Within LDA, Ti2SiC [P4/mmm] (uniaxially strained by -0.5% along [100]) is found to have an atomic volume of 13 Å³/atom.
low-temperature orthorhombic NaCN [Pmmn] was studied in vdW-DF-cx, where its atomic volume equals 16 Å³/atom.
Zr4Si2CN [P-3m1] was studied in r²SCAN-L, where its atomic volume equals 16 Å³/atom.
Within HSE06, TiNb2TaC4 [Pmm2] is found to have an atomic volume of 11 Å³/atom.
Within SevenNet-0 (machine-learned potential), Sr2CaAg3 [P4/mmm] is found to have an atomic volume of 29 Å³/atom.
Cu4Bi [I4/m] was studied in HSE06, where its atomic volume equals 15 Å³/atom.
Within LDA, TlBiTe2 [R3m] is found to have an atomic volume of 33 Å³/atom.
Within vdW-DF3-opt2, SnC2N4 [Pn-3m] is found to have an atomic volume of 28 Å³/atom.
Within AM05+U, NdNi4In [F-43m] is found to have an atomic volume of 14 Å³/atom.
Within EAM (force field), MgZrPdAg [F-43m] is found to have an atomic volume of 19 Å³/atom.
MgHf4InC2 [P-6m2] was studied in r2SCAN, where its atomic volume equals 18 Å³/atom.
Within HSE06, Cd4SSe2Te [P-4m2] is found to have an atomic volume of 30 Å³/atom.
CaAgSn [C2] was studied in MACE-MPA-0 (machine-learned potential), where its atomic volume equals 25 Å³/atom.
Cu3PSe4 [P-43m] was studied in LDA, where its atomic volume equals 20 Å³/atom. Experimentally, Cu3PSe4 (Pmn21) has a volume of 20.45 Å³/atom (diffraction).
Ga3Al2P3As2 [Imm2] was studied in N12, where its atomic volume equals 21 Å³/atom.
ordered In0.2Ga0.8P [I-4m2] was studied in r²SCAN+D4, where its atomic volume equals 21 Å³/atom.